Computed values

copper chromium nickel oxide Cu2CrNiO4 (P2/c) by PBE+U => V/N 11.4 Å³/atom
CaCr2PAs (I4mm) by GGA-PBEsol => V/N 16.0 Å³/atom
ordered In0.75Ga0.25Te (I422), biaxially strained by +1.5% in the (001) plane by GGA-PBE => V/N 32.8 Å³/atom
Hg2Zn6S7Se (P3m1), biaxially strained by -1% in the (11-20) plane by Stillinger-Weber (force field) => V/N 21.3 Å³/atom
intermetallic TiZrTaV (Pmm2) by MACE-MPA-0 (machine-learned potential) => V/N 17.8 Å³/atom
hafnium tungsten titanium oxide HfWTi2O8 (Pm), biaxially strained by +1% in the (001) plane by vdW-DF-C09 => V/N 11.2 Å³/atom
NaTl-type NaIn by PBE+D3(BJ) => V/N 23.8 Å³/atom; vs experimental value: volume = 24.63 Å³/atom (diffraction)
rock-salt AlN by PET-MAD-S 1.6 (machine-learned potential) => V/N 8.2 Å³/atom; vs experimental value: AlN (P63mc): volume = 10.43 Å³/atom (diffraction)
intermetallic RhCuAl4 (P4/mmm) by GGA-PBEsol => V/N 16.3 Å³/atom
Cd6S5Se (P-3m1) by GGA-PBE => V/N 21.1 Å³/atom
Cd2InN (Cmcm) by GGA-PBE => V/N 20.8 Å³/atom
ordered AlP0.6As0.4 (I-4m2), biaxially strained by -1.5% in the (110) plane by PET-OMat-S+D3(BJ) (machine-learned potential) => V/N 20.9 Å³/atom
Pt4Ni2Ge3 (Amm2) by GGA-PBE => V/N 14.6 Å³/atom
barium bismuth tantalum oxide Ba2BiTaO6 (Fm-3m) by TPSS => V/N 16.1 Å³/atom
PbSiAs2 (R3m), at 4.5 gigapascals by PET-MAD-S 1.6+D3(BJ) (machine-learned potential) => V/N 25.7 Å³/atom
intermetallic LiCd3 (Pm-3m) by r²SCAN => V/N 20.0 Å³/atom